DFT results

r2SCAN+rVV10 gives Cd4Zn3S5Te2 [R3m] (-0.5% biaxial strain in the (0001) plane) an elastic strain energy of 0.376 meV/atom and a mean in-plane stress (negative in compression) of -0.479 GPa.
PET-OMAD-S (machine-learned potential) gives orthorhombic ordered In0.5Ga0.5P0.75Sb0.25 [Cmm2] a formation energy from the elements of -0.2 eV per atom.
DFT-PBEsol predicts that monoclinic BiSbS2O6F2 [Pm] has a mean interatomic distance between antimony and its 7 nearest neighbouring atoms of 2.395 angstrom.
DFT-PBEsol predicts that rock-salt MgSe [Fm-3m] (+2.4% uniaxial strain along [001]) has a static dielectric constant of 19.
r2SCAN+rVV10 predicts that trigonal CaMgVI6 [P312] (+2% (0001) biaxial strain, out-of-plane dimension fixed) has a calculated bandgap energy of 2.3 eV.
MACE-MPA-0+D3(BJ) (machine-learned potential) gives monoclinic InCl2I [C2/m] a softest optical mode frequency at q = 0 (negative if unstable) of 10.59 1/cm.
DFT-r2SCAN predicts that NiO [P42/mmc] (remark: without LO-TO splitting) has an ω_max(Γ) of 704 1/cm. As measured, NiO (R-3m) has a highest zone-centre phonon of 398.6 cm⁻¹ (295 K, infrared reflectivity).
DFT-r2SCAN predicts that tetragonal ScPdIn5 [P4/mmm] has a density of electronic states g(E) within roughly 0.2 eV on either side of the Fermi level of 0.376 states/eV per atom.